DFT results

Within DFT (PBEsol), neutral Sn on the Sc site in Sc6Sn2O (scandium tin oxide) in P-3m1, no. 164 (27-site supercell) is found to have a near-Fermi-level density of states (DOS, window half-width ≈ 0.4 eV) of 1.008 states/eV per atom.
A neutral Li interstitial defect in Cd3Mg2Se2Te3 in Cm, no. 8 (30-site supercell) was studied in PBEsol+D3(BJ), where its calculated widest band gap in the vicinity of the Fermi level equals 1.008 eV and its calculated electronic gap between occupied and empty levels equals 0.000 eV.
Within r2SCAN+SOC, Ba-site Y in intermetallic BaCu in R-3m, no. 166 (substitution level 1/14) is found to have a near-Fermi-level density of states (DOS, window half-width ≈ 0.4 eV) of 0.784 states/eV per atom.
Cs2Te3 (cesium telluride) in Immm, no. 71 was studied in HSE06 hybrid DFT, where its calculated direct band gap equals 1.289 eV.
Within r2SCAN meta-GGA, S-site P (site 3 of 3) in Sc2Ge3S3Te3 in R3m, no. 160 (dopant: P, 11.1%) is found to have a near-Fermi-level density of states (DOS, window half-width ≈ 0.4 eV) of 0.246 states/eV per atom.
SnGa4S7 (tin gallium sulfide) in Pc, no. 7 was studied in HSE06 hybrid DFT, where its calculated widest band gap in the vicinity of the Fermi level equals 3.288 eV and its calculated electronic gap between occupied and empty levels equals 3.288 eV. When it is measured, the band gap is 3.1 eV.
A sheet of CdSn2O2Br2 in C2/m (2 layers) was studied in DFT-LDA, where its cleavage energy equals 0.21 J/m2.
Mo-site Pd in γ-molybdenum monocarbide in P-6m2, no. 187 (substitution level 1/18) was studied in DFT (PBEsol), where its energy of substitution equals 3.31 eV.
Within PET-OMAD-S (machine-learned potential), a (10-10)-oriented surface of intermetallic BaTiBi3 in P6_3/mmc, no. 194 (slab thickness = 6.5 Å) is found to have a surface energy γ of 0.23 J/m2.
Within DFT (PBEsol), intermetallic Ca3Sn in P6_3/m, no. 176 is found to have a wavenumber of the lowest-lying optical phonon at the Brillouin zone centre (negative if imaginary) of 55.66 1/cm.
Within rVV10, a nanosheet of Hf2ZrSn2S10 (hafnium zirconium tin sulfide) in Cm, no. 8 (1 monolayer) is found to have a hole effective mass mh* harmonically averaged over directions of 0.387 mₑ.
A (010)-oriented surface of HfTiSi (hafnium titanium silicide) in Pnma, no. 62 (slab thickness = 9.1 Å) was studied in r2SCAN+SOC, where its electron work function equals 3.75 eV.
A (110)-oriented surface of intermetallic Ti8Ta in I4/mmm, no. 139 (slab thickness = 18.4 Å) was studied in r2SCAN meta-GGA, where its surface energy γ equals 1.76 J/m2.
MnIr2Co in I-4m2 was studied in r2SCAN meta-GGA, where its near-Fermi-level density of states (DOS, window half-width ≈ 0.2 eV) equals 0.978 states/eV per atom, its ⟨vF⟩ equals 3.424 10⁵ m/s, its spin polarisation in the vicinity of the Fermi level equals -4.46 % and its maximum local spin moment equals 3.063 μB.
TiIrCoSi in F-43m was studied in r2SCAN meta-GGA (remark: not the ground state), where its maximum local spin moment equals 1.655 μB.
LaCoAs2 (lanthanum cobalt arsenide) in P4/nmm, no. 129 was studied in r2SCAN meta-GGA, where its near-Fermi-level density of states (DOS, window half-width ≈ 0.2 eV) equals 0.581 states/eV per atom, its spin polarisation in the vicinity of the Fermi level equals 15.24 % and its maximum local spin moment equals 0.830 μB.
Within DFT (PBEsol), a (100)-oriented surface of Ti4MoN4 (titanium molybdenum nitride) in I4/m, no. 87 (slab thickness = 13.2 Å) is found to have an electron work function of 3.08 eV.
Within DFT (PBEsol), a neutral Ag-on-Co antisite (next to 5 Ag, 2 Co and 5 Cu) in Co2Ag3Cu2 in Cm (35-atom cell) is found to have an average outward breathing displacement of the defect's nearest neighbours of 0.075 Å and a displacement d_max of the most displaced host atom of 0.176 Å.
intermetallic Nb3Ru in Pm-3n, no. 223 was studied in r2SCAN+SOC, where its near-Fermi-level density of states (DOS, window half-width ≈ 0.4 eV) equals 0.701 states/eV per atom.
Within HSE06 hybrid DFT, a (10-10)-oriented surface of GaAl2N3 (gallium aluminum nitride) in P31m, no. 157 (slab thickness = 14.1 Å) is found to have a VBM depth below vacuum of 6.56 eV.
IrCo2Pt in R-3m was studied in r2SCAN meta-GGA, where its ΔHf equals -0.01 eV/atom.
Within WC, Re substituting for W in TiNbWAl5 in P4/mmm (1 in 4) (remark: doubtful: it includes the strain energy of another functional's geometry) is found to have an energy of substitution of 0.12 eV.
Within DFT (PBEsol), a nanosheet of Mo3S2Se4 (remark: doubtful) is found to have a VBM depth below vacuum of 5.32 eV.
Within r2SCAN meta-GGA, a (110)-oriented surface of intermetallic WRh in P4/mmm, no. 123 (slab thickness = 9.7 Å) is found to have an electron work function of 4.57 eV.